DFT results

With PBEsol, we obtain for In(Ba) in cubic Ba2GaTaO6 (No. 225) (1-in-8 replacement) a net spin moment of the cell of 0.999 μB and a largest spin moment on one atom of 0.427 μB.
With PBEsol, we obtain for the (001) surface plane of R-manganese dioxide (9.3 Å thin film) (remark: not the ground state) a mean distance to the nearest neighbour of 1.847 Å, a distance between the film's outermost nuclei of 8.903 Å and a shortest distance between two atoms of 1.766 Å.
Calculations on monoclinic MgZnO2 (No. 12) with rigid-ion Morse (force field) yield a volume of 9.3 Å³ per atom.
Calculations on As substituting for Ge (next to 1 Ge and 3 Sn) in SnGe3 (R3m) (1 in 21) with PBEsol (remark: doubtful: it includes the strain energy of another functional's geometry) yield a substitution energy of 0.16 eV.
Calculations on cubic NdPt3 (No. 221) with PBEsol yield a lattice constant a of 4.104 Å, a density of 17.52 g/cm³, a mean distance to the nearest neighbour of 2.902 Å and a shortest distance between two atoms of 2.902 Å. In the lab, it shows a = 4.059 Å (diffraction).
With PBE, we obtain for orthorhombic InAl3NAs3 (No. 25) a lattice constant a of 3.962 Å, a lattice constant b of 7.789 Å, a lattice constant c of 5.475 Å, a density of 4.271 g/cm³, a mean distance to the nearest neighbour of 2.222 Å and a mean distance from Al to its nearest neighbour of 2.078 Å.
Calculations on Br(Te) (site 1 of 2) in a sheet of tungsten telluride (WTe2) (with 6.25% bromine) with PBE yield a density of states within about 0.4 eV of the Fermi level of 0.203 states/eV per atom.
With HSE06, we obtain for trigonal GeSi15 (No. 156) a theoretical widest gap near the Fermi level of 0.943 eV and a theoretical gap between filled and empty levels of 0.943 eV.